DFT results

Within PBEsol+SOC, orthorhombic Ca4Ir2PdPtN4 (space group No. 69) is found to have a near-Fermi-level density of states (DOS, window half-width ≈ 0.4 eV) of 0.360 states/eV per atom. Within N12, orthorhombic Ca2BiInS5 (space group No. 36) is found to have an orientationally averaged effective hole mass (harmonic average) of 0.659 m₀. Within PBEsol, monoclinic Ca2SiSe4 (space group No. 11) is found to have a CBM effective mass of 0.50 m₀. Within PET-OMat-S (machine-learned potential), Y2MgAl (space group P4/mmm) (remark: without LO-TO splitting) is found to have a highest Γ-point phonon frequency of 231 1/cm. triclinic C4H5N3O5 (space group No. 2) was studied in GW (G0W0@PBE), where its calculated electronic band gap equals 5.0 eV. Within M06, monoclinic LaSc3As4Se4 (space group No. 6) (under biaxial strain of +2.25% in the (010) plane, other dimensions fixed) is found to have a calculated direct band gap of 1.726 eV. trigonal Hf2SnS4Te2 (space group No. 156) (-0.8% (0001) biaxial strain) was studied in r²SCAN+D3(BJ), where its volume per atom equals 25 Å³ per atom. rhombohedral RbScTe2 (space group No. 166) was studied in LDA, where its elastic stiffness coefficient c13 equals 26.71 GPa, its elastic stiffness coefficient c33 equals 71.00 GPa, its elastic stiffness coefficient c44 equals 28.55 GPa, its Poisson's ratio νH in the Hill approximation equals 0.259, its longitudinal sound velocity vl (polycrystalline) equals 3.717 km/s and its polycrystalline transverse sound velocity equals 2.121 km/s. Within PET-MAD-S 1.6 (machine-learned potential), monoclinic Bi6S2Te7 (space group No. 12) is found to have a formation energy of -0.3 eV per atom. Ru7IrNi2 (space group P3m1) was studied in PET-OMat-S (machine-learned potential), where its bulk elastic modulus equals 275 GPa. Within PBEsol, Mn3Fe2IrSi6 (space group C2/m) (remark: doubtful) is found to have a Poisson's ratio νH in the Hill approximation of 0.318 and a longitudinal sound velocity vl (polycrystalline) of 6.955 km/s. Cd2MoWO8 (space group I-4) was studied in B1WC, where its calculated direct band gap equals 4.111 eV. Within r²SCAN, Sn3Ge2 (space group Imm2) (-0.5% uniaxial strain along [001]) is found to have a first-shell Sn bond distance (max.) of 2.825 Å and a mean transverse normal strain of 0.150 %. Within HSE06+D3(BJ), triclinic C10H8Cl2F2N2Pt (space group No. 2) (at 1 GPa) is found to have a calculated direct band gap of 3.720 eV. WB2 (space group R-3m) was studied in PBEsol, where its calculated electronic band gap equals 0.0 eV. When WB2 (P63/mmc) is measured, the band gap is 0 eV (metallic, no gap). monoclinic Nb2CoMo6 (space group No. 12) was studied in PBEsol, where its near-Fermi-level density of states (DOS, window half-width ≈ 0.2 eV) equals 0.895 states/eV per atom, its spin polarization near the Fermi level equals 4.93 % and its largest single-site spin moment (m_max) equals 1.251 Bohr magnetons. monoclinic C5H5BO4 (space group No. 14) (-2.4% (001) biaxial strain) was studied in r²SCAN+D3(BJ), where its first-shell B bond distance (max.) equals 1.363 Å. Within HSE06, tetragonal Ag5Mn2Sb (space group No. 107) is found to have a calculated electronic band gap of 0.0 eV. monoclinic MgWS4 (space group No. 13) was studied in PBEsol, where its formation energy equals -0.7 eV per atom. cubic TaGe (space group No. 198) was studied in revTPSS, where its near-Fermi-level density of states (DOS, window half-width ≈ 0.2 eV) equals 0.316 states/eV per atom. Within rev-vdW-DF2, Nb4AlC3 MAX phase is found to have a near-Fermi-level density of states (DOS, window half-width ≈ 0.4 eV) of 0.316 states/eV per atom. triclinic CH8N4O4S (space group No. 2) was studied in HSEsol, where its calculated direct band gap equals 7.072 eV. HfZrTiN3 (space group P21/m) was studied in optB88-vdW, where its calculated electronic band gap equals 0.0 eV. MgZrTe2 (space group P63/mmc) was studied in r²SCAN, where its calculated electronic band gap equals 0.4 eV.